Simulation summary

1. TiHf2Te3H6 (#8): DFT-PBEsol (remark: without LO-TO splitting) highest zone-center phonon frequency 1324 cm-1
2. AuRaSeF (#129), -1% biaxial strain in the (110) plane: DFT-PBEsol (remark: without LO-TO splitting) highest zone-center phonon frequency 245 cm-1
3. TiSi3O8 (Cmmm): DFT (r2SCAN) (remark: without LO-TO splitting) highest zone-center phonon frequency 924 cm-1
4. Si3Sb4 (#176): DFT (LDA) (remark: without LO-TO splitting) highest zone-center phonon frequency 344 cm-1
5. Al3N2P (#44), +1.6% biaxial strain in the (001) plane: DFT-PBEsol (remark: without LO-TO splitting) highest zone-center phonon frequency 646 cm-1
6. TlK2Cl3 (#71): DFT (r2SCAN) (remark: without LO-TO splitting) highest zone-center phonon frequency 145 cm-1
7. Co6MoTa (#123): MACE-MPA-0 (machine-learned potential) (remark: without LO-TO splitting) highest zone-center phonon frequency 240 cm-1
8. InGa3PSb3 (P3m1), -3% uniaxial strain along [1-100]: DFT-PBEsol (remark: without LO-TO splitting) highest zone-center phonon frequency 313 cm-1
9. InGaAs2 (#166): PET-MAD-S 1.6 (machine-learned potential) (remark: without LO-TO splitting) highest zone-center phonon frequency 162 cm-1
10. Cu2Te (P43212): DFT (r2SCAN) (remark: without LO-TO splitting) highest zone-center phonon frequency 217 cm-1
11. CdPdRhSc (#216), on the lattice of ScRhNiCd: DFT (LDA) (remark: without LO-TO splitting) highest zone-center phonon frequency 247 cm-1
12. ZnCu2SiS2Se2 (#42): SevenNet-l3i5 (machine-learned potential) (remark: without LO-TO splitting) highest zone-center phonon frequency 436 cm-1
13. CaIn2O4 (Cmcm), +1.5% biaxial strain in the (100) plane, other dimensions held: DFT-PBEsol (remark: without LO-TO splitting) highest zone-center phonon frequency 579 cm-1
14. Zn2Hg2Se3Te (#8): BEEF-vdW (remark: without LO-TO splitting) highest zone-center phonon frequency 194 cm-1
15. AgMgBr3 (#148), on the lattice of MgAgCl3: DFT-PBEsol (remark: without LO-TO splitting) highest zone-center phonon frequency 330 cm-1
16. Hf2CS (#166): DFT-PBEsol (remark: without LO-TO splitting) highest zone-center phonon frequency 604 cm-1
17. β-zinc molybdenum oxide: DFT (r2SCAN) (remark: without LO-TO splitting) highest zone-center phonon frequency 879 cm-1; vs expt.: highest zone-centre phonon 878 cm⁻¹ (powder, FT-Raman)
18. AlB2-type scandium diboride, +1.6% biaxial strain in the (0001) plane: DFT (LDA) (remark: without LO-TO splitting) highest zone-center phonon frequency 740 cm-1
19. chalcopyrite magnesium silicon diphosphide: PET-OMAD-S (machine-learned potential) (remark: without LO-TO splitting) highest zone-center phonon frequency 477 cm-1
20. Ag3CdPt6 (#6), +1.5% biaxial strain in the (010) plane: DFT-PBEsol (remark: without LO-TO splitting) highest zone-center phonon frequency 202 cm-1
21. Bi2Cu2LaBa (#164): DFT-PBEsol (remark: without LO-TO splitting) highest zone-center phonon frequency 170 cm-1
22. Sn5Ge2Si3 (Imm2): DFT-PBEsol (remark: without LO-TO splitting) highest zone-center phonon frequency 395 cm-1
23. Li2MgSnSe2Te2 (C2): DFT-PBEsol (remark: without LO-TO splitting) highest zone-center phonon frequency 363 cm-1
24. CsLiCd3O4 (Cm): MACE-MPA-0 (machine-learned potential) (remark: without LO-TO splitting) highest zone-center phonon frequency 468 cm-1
25. Ge5Si3 (Cm): PET-OMat-S (machine-learned potential) (remark: without LO-TO splitting) highest zone-center phonon frequency 393 cm-1
26. Al5GaN4P2 (#156): DFT (r2SCAN) (remark: without LO-TO splitting) highest zone-center phonon frequency 755 cm-1
27. CuRhNb (#107): PET-OMat-S (machine-learned potential) (remark: without LO-TO splitting) highest zone-center phonon frequency 223 cm-1
28. AuLaSO2 (#4), -1.2% biaxial strain in the (001) plane: hybrid DFT (HSE06) (remark: without LO-TO splitting) highest zone-center phonon frequency 623 cm-1
29. ZnRh3W2 (#123): DFT-PBEsol (remark: without LO-TO splitting) highest zone-center phonon frequency 237 cm-1
30. Cd6ZnSe7 (R3m): hybrid DFT (HSE06) (remark: without LO-TO splitting) highest zone-center phonon frequency 224 cm-1
31. SnRb2H6 (#164), on the lattice of K2SnH6: MACE-MPA-0 (machine-learned potential) (remark: without LO-TO splitting) highest zone-center phonon frequency 1521 cm-1
32. CaB2SiO6 (#148): MACE-MPA-0 (machine-learned potential) (remark: without LO-TO splitting) highest zone-center phonon frequency 1206 cm-1